Calculated properties

compound & space group & system & functional & remark & ΔHf [eV per atom] & measured \\
\hline
TiMnCo4 & F-43m & - & AM05 & doubtful: it includes the strain energy of another functional's geometry & -0.16 & - \\
NpS2 & P4/nmm & - & mBEEF & doubtful: it includes the strain energy of another functional's geometry & -0.98 & - \\
Pd2Ga & I4/mcm & - & r²SCAN & - & -0.52 & Pd2Ga (Pnma): formation enthalpy -193.2 kJ/mol, or -0.6675 eV/atom (powder, direct synthesis calorimetry) \\
BaCuPTe4 & I-4 & - & HSE06 & - & -0.53 & - \\
Al2Si4Se11 & P-1 & - & rev-vdW-DF2 & - & -0.38 & - \\
Sr2Cr2O5 & Pmmm & spins ferromagnetic & optB86b-vdW & doubtful: it includes the strain energy of another functional's geometry & -2.52 & - \\
GeMoSe3Te & Pm & - & SevenNet-0 (machine-learned potential) & doubtful: it includes the strain energy of another functional's geometry & -0.30 & - \\
Pd8Pb2Bi & C2/m & - & vdW-DF3-opt2 & doubtful: it includes the strain energy of another functional's geometry & -0.21 & - \\
Ni7Ge2Si2 & P3m1 & - & r²SCAN & - & -0.32 & - \\
Y3Ni4Pb4 & Immm & - & r²SCAN & - & -0.35 & - \\
ZrWV2C4 & C2/m & - & BEEF-vdW & - & -0.39 & - \\
In2Ga2NSb3 & P4mm & - & PBEsol & - & 0.26 & - \\